With HSE06, we obtain for LiScGe2O6 in P21/c a calculated electronic band gap of 5.7 eV. Experimentally, GdBiO3 (fluorite-type cubic, Fm-3m) has a band gap of 2.25 eV (powder, UV-Vis diffuse reflectance). Calculations on GdBiO3 in R-3 with HSE06 yield a calculated electronic band gap of 3.9 eV. With r2SCAN, we obtain for Ag₅Au₃S₄ in No. 1 a calculated electronic band gap of 1.3 eV. Calculations on Gd₃As₂Te in No. 164 with r2SCAN yield a calculated electronic band gap of 0.0 eV. Calculations on ordered Cd₀.₅Zn₀.₅SnSb₂ in No. 82 with HSE06+D3 yield a calculated electronic band gap of 0.6 eV. With G0W0 with spin-orbit coupling, we obtain for Ag₂HgSiSe₂S₂ in No. 5 a calculated electronic band gap of 1.3 eV. Calculations on K₂PdO₂ in No. 71 with HSE06 yield a calculated electronic band gap of 3.3 eV. With r2SCAN, we obtain for HfPt₅P in No. 123 a calculated electronic band gap of 0.0 eV.